Calculated properties

TbPd6Au in Fm-3m by r2SCAN => ΔEf -0.49 eV per atom
BeCO3 in P-6 by HSE06 => ΔEf -1.87 eV per atom [lab value: BeCO3 (phase not stated): formation enthalpy = -245 kcal/mol (298.15 K)]
Ni3ScO3N in Pm-3m by r2SCAN => magnetic moment per atom 0.00 μB per atom
TcMnAs in Pnma by r2SCAN => ΔEf -0.24 eV per atom
Cr2B3 in Cmcm by PBE => mass density 5.78 g/cm^3, ΔE vs. competing phases 36 meV per atom, cohesive energy Ec 5.83 eV per atom, D(EF) 0.68 per eV per atom [lab value: density = 5.6 g/cm³ (theoretical density)]
Pb2MnTe2I2 in R-3m by r2SCAN+rVV10 => magnetic moment per atom 0.00 μB per atom
rock-salt ScS by PBE => atomic volume 17.8 Å^3/atom [lab value: volume = 17.23 Å³/atom (diffraction)]
NaCaLuF6 in P3 by r2SCAN => modulus of rigidity (G) 51 GPa, E-modulus 129 GPa
Pt4Zn5Ga3 in P-43m by r2SCAN => mass density 10.60 g/cm^3, cohesive energy Ec 3.72 eV per atom, D(EF) 0.378 per eV per atom
wurtzite MgSe in P63mc by r2SCANh => atomic volume 26.2 Å^3/atom
PaN2 in C2/c by r2SCAN => atomic volume 14.8 Å^3/atom
Sm2MnFeO6 in P21/c by r2SCAN => mass density 7.23 g/cm^3, ΔE vs. competing phases 4 meV per atom
Be3Al2Si5C8 in P3m1 by LDA => mass density 3.11 g/cm^3
LaMo6Se6S2 in R-3 by PBE => mass density 6.68 g/cm^3, ΔE vs. competing phases -1 meV per atom, cohesive energy Ec 5.10 eV per atom, D(EF) 0.53 per eV per atom
Li2BeO2 in Iba2, compare: structure by RPBE against the same structure => DFT-RPBE total energy minus that of the lower structure reported for this attempt 29 meV per atom
Cs2Cu2HfTe4 in P42/mcm by PBE => ΔEf -0.74 eV per atom
Rb2UO2Cl4 in C2/m by PBE => magnetic moment per atom 0.00 μB per atom
BiBO3 in P6322 by r2SCAN+rVV10 => mass density 6.84 g/cm^3, cohesive energy Ec 5.44 eV per atom
Mg5Ni3Sb in P1 by r2SCAN => magnetic moment per atom 0.00 μB per atom
Ca3Cu2O4Br2 in I4/mmm by r2SCAN+rVV10 => mass density 4.54 g/cm^3, ΔE vs. competing phases -5 meV per atom, cohesive energy Ec 4.81 eV per atom
NaLa3ZnO6 in R-3c by r2SCANh => ΔEf -2.91 eV per atom
Hg6O3Br in P-1 by r2SCAN+D4 => ΔEf -0.32 eV per atom
ordered Ac2Te2.5S0.5 in P21/m by r2SCAN+rVV10 => magnetic moment per atom 0.00 μB per atom
Mn2B6O11 in P4bm by r2SCAN+U => magnetic moment per atom 0.00 μB per atom